Calculated properties

Within HSE06@PBE, the (10-10) CsNiCl3-type Br3CdCs surface (thickness t = 6.6 Å) is found to have an electron affinity χ of 2.18 eV. A Zn substitutional on Ga (Zn_Ga) in rhombohedral indium gallium aluminum antimonide (In2GaAlSb4) (R3m, rhombohedral) (1 in every 4 substituted) was studied in DFT (PBEsol), where its substitutional energy equals 0.33 eV. Within DFT (PBEsol), the (100) facet of tetragonal thorium antimonide (ThSb2) (P4/nmm, tetragonal) (thickness t = 10.9 Å) is found to have a surface energy per unit area of 1.17 J/m2. The (100) surface of Mg2SnSiN4 (I-4) (4.7 Å film) was studied in hybrid DFT (HSE06), where its electron affinity χ equals 3.20 eV. the (001) face-centered cubic Zn surface (thickness t = 9.6 Å) was studied in DFT (PBEsol), where its WF equals 4.54 eV. Measurements on Zn (P63/mmc) find a work function of 4.3 eV (value at 0 K). Within DFT (PBE), monoclinic Mn4O3S5 (Pm, monoclinic) (remark: not the ground state) is found to have a DOS within ~0.4 eV of EF of 0.349 states/eV per atom, a spin polarization around the Fermi energy of -3.04 % and a maximum site-projected spin moment of 2.838 Bohr magnetons. A neutral Te vacancy defect (Vac_Te) (site 4 of 7) in monoclinic Mo3STe7W (Pm, monoclinic) (48-atom host supercell, chemical potentials taken from the elemental phases) was studied in optB88-vdW (remark: doubtful: it includes the strain energy of another functional's geometry), where its ΔEf equals 1.96 eV. The (010) facet of orthorhombic zirconium titanium silicide (ZrTiSi2) (Pmc2_1, orthorhombic) (thickness t = 10.3 Å) was studied in DFT (LDA), where its DOS within ~0.2 eV of EF equals 0.712 states/eV per atom. Within DFT (PBEsol), triclinic Pt3AuAg intermetallic (P-1, triclinic) is found to have a DOS within ~0.4 eV of EF of 0.875 states/eV per atom and a mixing energy relative to Au4Ag and Pt4Ag in the C2/m structure of 34.55 meV atom⁻¹. Within DFT (r2SCAN), a sheet of cadmium mercury zinc chloride (CdHgZn2Cl8) is found to have an electron affinity χ of 4.81 eV. Within DFT (r2SCAN), a Sb substitutional on Se (Sb_Se) (site 1 of 3) in trigonal S2Se3TeZn6 (P3m1, trigonal) (1 in every 9 substituted) is found to have a substitutional energy of 2.63 eV. the (111) face-centered cubic Au surface (thickness t = 18.8 Å) was studied in PET-MAD-S 1.6 (machine-learned potential), where its surface energy per unit area equals 0.83 J/m2. Experiment gives Au (Fm-3m) a mean surface energy of 1.35 J/m². Within PBE+SOC, a sheet of 2H-Te2W (thickness of 4 layers) is found to have a valence band maximum below the vacuum level of 4.41 eV. the (110) orthorhombic Br2Cs2I4Sn surface (Imm2, orthorhombic) (thickness t = 13.7 Å) was studied in RPBE, where its valence band maximum below the vacuum level equals 5.74 eV. Within PET-MAD-S 1.6 (machine-learned potential), Sn substituting for Zr in Hf3ZrN4 (Pm-3m) (1 in 4) is found to have a substitutional energy of 5.62 eV. Within DFT (PBE), triclinic Mg2N3P5Si4Zn2 (P1, triclinic) is found to have a density of 3.134 g/cm^3, an average nearest-neighbor distance ⟨dNN⟩ of 2.014 angstrom, a lattice parameter a of 5.643 angstrom, a b lattice parameter of 6.247 angstrom, a unit-cell edge length c of 7.344 angstrom and a N–neighbour distance averaged over the 2 closest atoms of 1.788 angstrom. Within MACE-MPA-0 (machine-learned potential), Si substituting for P in Li4Zn4As3P (P-43m) (1 in 4) is found to have a substitutional energy of 1.52 eV. rhombohedral tin silicide (Sn3Si5) (R3m, rhombohedral) (biaxially strained by +1.6% in the (0001) plane) was studied in DFT (LDA), where its lattice parameter a equals 4.182 angstrom and its unit-cell edge length c equals 40.00 angstrom. tetragonal BrCl2CsPb (P4/mmm, tetragonal) was studied in DFT (PBEsol), where its effective mass of electrons equals 0.19 mₑ. Within PET-OMat-S+D3(BJ) (machine-learned potential), tetragonal calcium molybdenum tungsten oxide (Ca2MoWO8) (I-4, tetragonal) is found to have a vt (polycrystal) of 2.365 km/s and a Debye temperature ΘD from the average sound velocity of 335.3 K. Within DFT (r2SCAN), an In substitutional on Zn (In_Zn) in cubic S3SeZn4 (P-43m, cubic) (1 in every 16 substituted) is found to have a total magnetization of the cell of 0.926 Bohr magnetons and a maximum site-projected spin moment of 0.166 Bohr magnetons. Within DFT (r2SCAN), the (11-20) rhombohedral CHfNZr surface (R3m, rhombohedral) (thickness t = 9.8 Å) is found to have a DOS within ~0.2 eV of EF of 0.342 states/eV per atom. Within PET-OMat-S (machine-learned potential), rhombohedral RuRh intermetallic (R-3m, rhombohedral) is found to have a V/N of 13.9 Å^3/atom. Within PET-OMAD-S (machine-learned potential), B19 WIr (Pmma) is found to have a V/N of 14.7 Å^3/atom. In experiments on it, the volume is 14.78 Å³/atom (diffraction).